With r²SCAN, we obtain for Pb$_{2}$Cd$_{2}$SnSe$_{5}$ (R3m, no. 160) (R3m ordering, 25% unlike pairs) a V/N of 26.3 Å3/atom.
With r²SCAN, we obtain for Y$_{9}$Al$_{3}$SO$_{2}$ (P-3m1, no. 164) a V/N of 22.8 Å3/atom.
Calculations on ZnO (Pm-3m) with GGA-PBEsol yield a V/N of 9.2 Å3/atom. As measured, ZnO (P63mc) has a volume of 11.90 Å³/atom (298 K, diffraction).
With r²SCAN, we obtain for InAlS$_{2}$ (I-42d, no. 122) a V/N of 24.8 Å3/atom.
Calculations on CaPt$_{2}$ZnSi (P4/nmm, no. 129) with AM05 yield a V/N of 17.5 Å3/atom.
Calculations on W$_{2}$MoCo$_{2}$Ni$_{7}$ (C2/m, no. 12) (biaxial ε$_{∥}$ = -3%, (010) plane) with GGA-PBEsol yield a V/N of 11.2 Å3/atom.
Calculations on Pt$_{3}$Pd$_{2}$Cu (P-3m1, no. 164) (at 9 GPa) with revTPSS yield a V/N of 13.8 Å3/atom.
Calculations on HgCd4SeTe4 (Cm) (at 4.5 GPa) with r²SCAN yield a V/N of 31.1 Å3/atom.